[r²SCAN+D4] trigonal AlGeTe3 (space group P-31m, no. 162) (remark: without LO-TO splitting): top zone-centre optical mode = 294 cm-1
[r²SCANh] rhombohedral magnesium orthotellurate (space group R-3, no. 148) (remark: without LO-TO splitting): top zone-centre optical mode = 798 cm-1
[r²SCANh] CsTlO2 (space group P63/mmc) (remark: without LO-TO splitting): top zone-centre optical mode = 428 cm-1
[r²SCAN+U] triclinic LuO6V2 (space group P-1, no. 2) (remark: without LO-TO splitting): top zone-centre optical mode = 880 cm-1
[r²SCAN] SrCa3O4 (space group R-3m) (remark: without LO-TO splitting): top zone-centre optical mode = 525 cm-1
[r²SCAN0] orthorhombic dicalcium germanate (space group Cmcm, no. 63) (remark: without LO-TO splitting): top zone-centre optical mode = 841 cm-1
[r²SCANh] La3Ga5O12 (space group Ia-3d) (remark: without LO-TO splitting): top zone-centre optical mode = 713 cm-1
[r²SCAN] trirutile Cr2O6W (remark: without LO-TO splitting): top zone-centre optical mode = 848 cm-1
[r²SCAN0] Mg2GeO4 (space group Fd-3m) (remark: without LO-TO splitting): top zone-centre optical mode = 811 cm-1 [observed: highest zone-centre phonon 777 cm⁻¹ (powder, Raman)]
[r²SCAN+U] CaLaCrTiO6 (space group P21) (remark: without LO-TO splitting): top zone-centre optical mode = 783 cm-1
[r²SCAN] monoclinic scandium dioxide (space group C2/m, no. 12) (remark: without LO-TO splitting): top zone-centre optical mode = 963 cm-1
[r²SCANh] GaSb3O6 (space group Cc) (remark: without LO-TO splitting): top zone-centre optical mode = 774 cm-1
[HSE] orthorhombic CaO4Tm2 (space group Pnma, no. 62) (remark: without LO-TO splitting): top zone-centre optical mode = 669 cm-1
[B3LYP] tetragonal ordered Mg0.5Zn0.5S (space group P-4m2, no. 115) (remark: without LO-TO splitting): top zone-centre optical mode = 336 cm-1
[r²SCAN] monoclinic rubidium ozonide (space group P2_1/c, no. 14) (remark: without LO-TO splitting): top zone-centre optical mode = 1087 cm-1
[r²SCANh] triclinic BGGSe (space group P1, no. 1) (remark: without LO-TO splitting): top zone-centre optical mode = 297 cm-1
[r²SCAN] orthorhombic Ca2HfO4 (space group Pbam, no. 55) (remark: without LO-TO splitting): top zone-centre optical mode = 665 cm-1
[HSE] rhombohedral AlO6Sc3 (space group R-3, no. 148) (remark: without LO-TO splitting): top zone-centre optical mode = 713 cm-1
[r²SCANh] CuZn2GaS4 (space group I-42m) (remark: without LO-TO splitting): top zone-centre optical mode = 360 cm-1
[PBE0] triclinic barium superoxide (space group P-1, no. 2) (remark: without LO-TO splitting): top zone-centre optical mode = 1283 cm-1
[HSEsol] cubic sodium tetraselenoantimonate (remark: without LO-TO splitting): top zone-centre optical mode = 264 cm-1
[r²SCAN] orthorhombic FeO5SbSr (space group Pbam, no. 55) (remark: without LO-TO splitting): top zone-centre optical mode = 701 cm-1
[HSE] ordered inverse spinel dizinc titanate (remark: without LO-TO splitting): top zone-centre optical mode = 728 cm-1 [observed: Zn2TiO4 (alloy, Fd-3m): highest zone-centre phonon 721 cm⁻¹ (295 K, polarized Raman)]
[r²SCAN0] spinel zinc indate (space group Fd-3m, no. 227) (remark: without LO-TO splitting): top zone-centre optical mode = 631 cm-1